DFT results

crystal & space group & theory & remark & ΔH_f [eV/atom] & experimental value \\
\hline
ordered SnS0.5Se0.5 & R-3m & GGA-PBE & doubtful: it includes the strain energy of another functional's geometry & -0.41 & - \\
Ge1 Sb2 Se1 Te3 & Cm & rev-vdW-DF2 & - & -0.13 & - \\
C2 Ge2 Pb3 Sn1 & P3m1 & PW91 & doubtful: it includes the strain energy of another functional's geometry & 0.91 & - \\
Ga4SbP3 & P-43m & revPBE+D3 & - & -0.34 & - \\
WSiO4 & I41md & DFT-LDA & - & -2.64 & - \\
Co1 Ge1 & Pnma & GGA-PBEsol & - & -0.28 & - \\
In2GeSiO7 & Cm & PBE+rVV10L & doubtful: it includes the strain energy of another functional's geometry & -1.99 & - \\
InGaAlP3 & Imm2 & PW91 & doubtful: it includes the strain energy of another functional's geometry & -0.43 & - \\
Al1 B2 N2 P1 & P3m1 & MACE-MPA-0 (machine-learned potential) & - & -0.61 & - \\
WBiBr & P-6m2 & PBE+D3(BJ) & - & 0.43 & - \\
Si4 Ta1 V1 & Amm2 & GGA-PBEsol & - & -0.36 & - \\
V2AlC MAX phase & - & GGA-PBEsol & - & -0.58 & formation enthalpy -188.3 kJ/mol (298 K, from measured equilibrium temperature) \\
Al4 Co1 La1 & Pmma & r²SCAN & doubtful: it includes the strain energy of another functional's geometry & -0.52 & - \\
Pt3 Se2 Te4 & Cm & optB88-vdW & doubtful: it includes the strain energy of another functional's geometry & -0.25 & - \\
Ca3SrNb2O9 & P-3m1 & GGA-PBEsol & - & -2.90 & - \\
Hf2 S3 Te3 V1 & Cm & vdW-DF & doubtful & -1.13 & - \\
Cr2 O7 Ti2 & C2/m & PBE+U & - & -2.74 & - \\
Al1 C4 Hf6 Si1 & P-6m2 & GGA-PBE & - & -0.88 & - \\
Nb1 O4 V1 & I41md & revPBE & doubtful: it includes the strain energy of another functional's geometry & -2.39 & - \\
Mn6 N2 Ni1 Pt1 & P4/mmm & PET-OMat-S (machine-learned potential) & - & -0.31 & - \\
CdCo3O4 & P-4m2 & DFT-LDA & not the ground state; doubtful: it includes the strain energy of another functional's geometry & -0.86 & - \\
Al3 B3 N8 Y2 & Pm & PET-OMat-S+D3(BJ) (machine-learned potential) & - & -1.04 & - \\
Nb1 O5 W1 & I4mm & GGA-PBE & doubtful: it includes the strain energy of another functional's geometry & -2.26 & - \\
Ge1 N4 Sn2 & Pm & GGA-PBEsol & doubtful: it includes the strain energy of another functional's geometry & 0.07 & - \\
HfZrNb2Si4 & Pmm2 & MACE-MPA-0 (machine-learned potential) & - & -0.45 & - \\
ordered PtS0.5Se1.5 & P-1 & SevenNet-0 (machine-learned potential) & doubtful: it includes the strain energy of another functional's geometry & -0.34 & - \\
Au7 Pd2 Sn3 & P3m1 & PET-OMat-S (machine-learned potential) & - & -0.15 & - \\
As1 Mg2 O12 Sb3 & Cmm2 & r²SCAN & - & -1.87 & - \\
Br3 Cl3 Ge2 K2 & P-4m2 & SevenNet-l3i5 (machine-learned potential) & - & -1.21 & - \\
Hf1 O6 Pb2 Ti1 & I4mm & r²SCAN & - & -2.71 & - \\
Fe1 O6 Ti2 Zn1 & P1 & PBE+U & - & -2.76 & - \\
C2 Hf1 Si1 & P-4m2 & GGA-PBE & - & 0.02 & - \\